Q: What does r2SCAN give for Ac(CN2)Cl in P21/m?
A: The static dielectric constant ε0 is 11.9.

Q: What does r2SCAN give for monoclinic Ba7B16O31 in C2, #5?
A: The static dielectric constant ε0 is 6.8.

Task: estimate the r2SCAN+rVV10 result for monoclinic VSbO4 in Cc, #9.
Answer: static dielectric constant ε0 39.0

Task: estimate the r2SCAN+rVV10 result for SrCaIBr3 in P21.
Answer: static dielectric constant ε0 8.5

Task: estimate the r2SCAN+D4 result for rhombohedral LuOCl in R-3m, #166.
Answer: static dielectric constant ε0 7.4

Task: estimate the r2SCAN result for monoclinic LiBeN in P21/c, #14.
Answer: static dielectric constant ε0 8.8

Q: What does r2SCAN give for cubic NaAsF6 in Fm-3m, #225?
A: The static dielectric constant ε0 is 3.2.

Task: estimate the HSE06 result for rhombohedral Ba2LaSbO6 in R-3, #148.
Answer: static dielectric constant ε0 24.0
Experimentally, Ba2LaSbO6 (R-3) has a static permittivity of 15.8 (polycrystal, resonant modes of a filled microwave cavity).

Task: estimate the r2SCAN result for monoclinic LaTaO4.
Answer: static dielectric constant ε0 63.7
Measurements on it find a static permittivity of 21.2 (monoclinic P21/c, ceramic, 300 K, infrared reflectivity fit).

Task: estimate the r2SCAN+rVV10 result for BeTe in F-43m.
Answer: static dielectric constant ε0 8.1

Q: What does HSE06 give for Hg2Ge2O5 in C2?
A: The static dielectric constant ε0 is 7.3.

Q: What does r2SCAN+rVV10 give for orthorhombic CaI3(SCN) in Pmn21, #31?
A: The static dielectric constant ε0 is 18.0.

Q: What does r2SCAN give for CsLuSn2O6 in Cmcm?
A: The static dielectric constant ε0 is 8.3.

Task: estimate the r2SCAN result for half-Heusler ThRhSb.
Answer: static dielectric constant ε0 25.7

Q: What does r2SCAN+rVV10 give for tetragonal Hg2SiTe4 in I-4, #82?
A: The static dielectric constant ε0 is 17.3.

Q: What does r2SCAN give for cubic HfMo2O8 in P213, #198?
A: The static dielectric constant ε0 is 12.0.